Simulation summary

crystal & space group & case & measured & functional & remark & result \\
\hline
CuMgBa & P4/nmm, No. 129 & (101) facet, 7.8 Å thick film & - & SG4 & - & DOS within ~0.2 eV of E$_{F}$ 0.741 states/eV per atom \\
CuY$_{2}$Te & - & (010)-oriented slab, film thickness ~11 Å, plane indexed on the ordered lattice & - & r2SCAN & - & E$_{vac}$ − E$_{F}$ 3.78 eV \\
CoRhSrO$_{6}$ & P312, No. 149 & - & - & AM05+U & - & DOS within ~0.4 eV of E$_{F}$ 0.732 states/eV per atom; electron spin polarization in an energy window around E$_{F}$ -3.40 %; maximum local spin moment 0.569 μB \\
sphalerite ZnSe & - & Ag$_\text{Zn}$, 1/16 substitution & - & PET-OMat-S+D3(BJ) (machine-learned potential) & - & substitution energy 1.62 eV \\
Co3NiSi8 & P4/mmm & Mn substituting for Co (site 1 of 2), 1 in 12 & - & r2SCAN & - & a-axis lattice constant 3.765 Å; cell parameter along the c axis 10.69 Å; mean distance between the dopant and its 8 nearest neighbours 2.309 Å; relative change in mean atomic volume 0.417 % \\
WPtVMoSe$_{8}$ & P2, No. 3 & - & - & rev-vdW-DF2 & - & computed energy band gap 0.00 eV \\
AsP & P2$_{1}$/m, No. 11 & atomically thin sheet, 1-layer-thick film & bulk P0.5As0.5 (alloy, Cmce): band gap = 0.26 eV (absorption edge from polarised infrared reflection) & HSE06+D3(BJ) & - & computed minimum vertical band gap 2.426 eV \\
SnHf$_{2}$Se$_{6}$ & P$\bar{3}$1m, No. 162 & atomically thin sheet, 4-layer stack & - & HSE06+D3 & - & CBM depth below vacuum 5.58 eV \\
Zn$_{4}$PtHf$_{5}$ & P4/mmm, No. 123 & - & - & HSE06 & - & DOS within ~0.2 eV of E$_{F}$ 0.429 states/eV per atom \\
Ni$_{5}$Ti & - & (010)-oriented slab, thickness ~10 Å, Au replacing the outermost Ni atoms & - & optB86b-vdW & - & E$_{vac}$ − E$_{F}$ 5.48 eV \\
NbTi$_{3}$Zr$_{2}$N$_{6}$ & Pmm2, No. 25 & neutral Ti$_\text{Zr}$ (site 2 of 2), calculated in a cell of 48 atoms & - & r2SCAN & - & DOS within ~0.4 eV of E$_{F}$ 0.408 states/eV per atom \\
Cd$_{5}$S$_{2}$Se$_{2}$Te & Cm, No. 8 & I$_\text{Te}$, 1/4 substitution & - & HSE06 & doubtful & substitution energy 0.82 eV \\
InAg$_{4}$Au & C2/m, No. 12 & (100) facet, 13.0 Å thick film & - & r2SCAN & - & average distance from each atom to its closest neighbor 2.849 Å; slab thickness between the outermost nuclei 11.42 Å; minimum nearest-neighbour distance 2.826 Å \\
Ti2Ru & Cmcm & (001) surface, 11.0 Å film & - & HISS & doubtful: it includes the strain energy of another functional's geometry & surface energy 2.67 J/m^2 \\
LiCs$_{2}$Sb & Cmcm, No. 63 & - & - & PBEsol & - & E$_{form}$ -0.48 eV per atom \\
NiCoB & Fdd2, No. 43 & (010) facet, 4.6 Å thick film & - & LDA & - & E$_{vac}$ − E$_{F}$ 5.63 eV \\
Cu2ZnAsS4 & I-42m & Te substituting for S, 1 in 16 & - & PET-OMat-S (machine-learned potential) & - & substitution energy 0.55 eV \\
La$_{4}$MgCaSe$_{3}$S$_{3}$ & P2/m, No. 10 & - & - & PET-OMat-S (machine-learned potential) & - & compression modulus 64 GPa \\
ordered In$_{0.125}$Ga$_{0.875}$P & Amm2, No. 38 & neutral V$_\text{P}$ (site 3 of 4), relative to the pure elements, supercell of 32 atoms & - & PBEsol & - & E$_{form}$ 3.29 eV \\
Zn$_{6}$Mg$_{6}$Ca & P6/mmm, No. 191 & (10$\bar{1}$1) facet, 12.6 Å thick film & - & r2SCAN+D3(BJ)-ATM & - & E$_{vac}$ − E$_{F}$ 3.86 eV \\
SnGa$_{2}$Y$_{5}$ & Fmmm, No. 69 & - & - & r2SCAN+D3(BJ)+SOC & - & DOS within ~0.4 eV of E$_{F}$ 0.888 states/eV per atom \\
GaSi$_{2}$P & I$\bar{4}$2d, No. 122 & - & - & r2SCAN+D3(BJ) & - & computed energy band gap 0.87 eV \\
Zn$_{2}$Pd$_{3}$Ti & P4/mmm, No. 123 & (101) facet, 11.0 Å thick film & - & BEEF-vdW & - & E$_{vac}$ − E$_{F}$ 4.44 eV \\
CuNiNb$_{6}$ & I4/mmm, No. 139 & (100) facet, 11.6 Å thick film & - & HISS & - & E$_{vac}$ − E$_{F}$ 4.38 eV \\
Hf5ZrP2As2 & Amm2 & - & - & MS0 & doubtful: it includes the strain energy of another functional's geometry & E$_{form}$ -0.83 eV per atom \\
WRh$_{2}$O$_{6}$ & P4$_{2}$/mnm, No. 136 & Cr$_\text{W}$, 1/4 substitution & - & r2SCAN & - & DOS within ~0.4 eV of E$_{F}$ 0.251 states/eV per atom; net spin magnetisation per cell 0.004 μB; maximum local spin moment 2.039 μB \\
BaCF & C2/m, No. 12 & (010) facet, 8.7 Å thick film & - & PBEsol & doubtful: the cell isn't fully relaxed & CBM depth below vacuum 1.15 eV \\
InZnAsTe & R3m, No. 160 & Bi$_\text{Te}$, 1/7 substitution & - & r2SCAN & doubtful & net spin magnetisation per cell 0.250 μB; maximum local spin moment 0.047 μB \\
CuAgSn8 & C222 & - & - & PBEsol & - & compression modulus 60 GPa \\
ordered GaP$_{0.4}$Sb$_{0.6}$ & Imm2, No. 44 & (100) facet, 8.3 Å thick film & - & HLE16 & - & ionization energy 6.10 eV \\
AlZnCoRh & F$\bar{4}$3m, No. 216 & (110) facet, 10.3 Å thick film & - & HSE12s & - & computed energy band gap 0.00 eV \\
RhRuBaP$_{2}$ & I$\bar{4}$m2, No. 119 & (100) facet, 7.9 Å thick film & - & r2SCAN & - & DOS within ~0.2 eV of E$_{F}$ 0.566 states/eV per atom \\